Q: What does DFT (PBE) give for Se$_3$TaTe$_5$V (#1)?
A: The volume per atom is 26.9 Å³ per atom.

Task: estimate the PET-OMAD-S (machine-learned potential) result for Al$_2$NP (#156).
Answer: volume per atom 15.0 Å³ per atom

Task: estimate the SevenNet-0 (machine-learned potential) result for Al$_5$As$_4$InPSb (#8).
Answer: volume per atom 24.8 Å³ per atom

Q: What does MACE-MPA-0 (machine-learned potential) give for ilmenite-type magnesium metagermanate?
A: The volume per atom is 10.1 Å³ per atom.
In the lab, it shows a volume of 9.67 Å³/atom (diffraction).

Q: What does DFT (PBEsol) give for Mg2SSe (R-3m)?
A: The volume per atom is 18.8 Å³ per atom.

Q: What does rigid-ion Morse (force field) give for O$_4$Sc$_2$Zn (#227)?
A: The volume per atom is 11.8 Å³ per atom.

Task: estimate the DFT (PBE) result for Al$_3$As$_2$P (#8).
Answer: volume per atom 22.6 Å³ per atom

Task: estimate the DFT (PBE) result for ordered MnSi$_{0.5}$Ge$_{0.5}$ (#4).
Answer: volume per atom 12.2 Å³ per atom

Q: What does DFT (PBE) give for Si$_4$TiV (#13)?
A: The volume per atom is 13.5 Å³ per atom.

Task: estimate the MACE-MPA-0 (machine-learned potential) result for Al$_3$GaSe$_2$Te$_2$ (#5).
Answer: volume per atom 28.0 Å³ per atom

Task: estimate the DFT (PBE) result for fluorite-type PtAl2 (Fm-3m).
Answer: volume per atom 17.5 Å³ per atom
As measured, it has a volume of 17.20 Å³/atom (diffraction).

Q: What does PBE+D4 give for wurtzite boron phosphide?
A: The volume per atom is 11.4 Å³ per atom.
Experiment gives BP (F-43m) a volume of 11.68 Å³/atom (diffraction).

Q: What does DFT (PBEsol) give for CNbTi (#156)?
A: The volume per atom is 13.2 Å³ per atom.

Q: What does DFT-LDA give for zinc-blende HgSe (F-43m)?
A: The volume per atom is 28.4 Å³ per atom.
When HgSe (F-43m) is measured, the volume is 28.15 Å³/atom (diffraction).

Q: What does PET-OMAD-S+D3(BJ) (machine-learned potential) give for In2SeS (Cm)?
A: The volume per atom is 25.9 Å³ per atom.

Task: estimate the DFT-LDA result for rock-salt tin monoselenide.
Answer: volume per atom 25.5 Å³ per atom
In experiments on it, the volume is 27.27 Å³/atom (diffraction).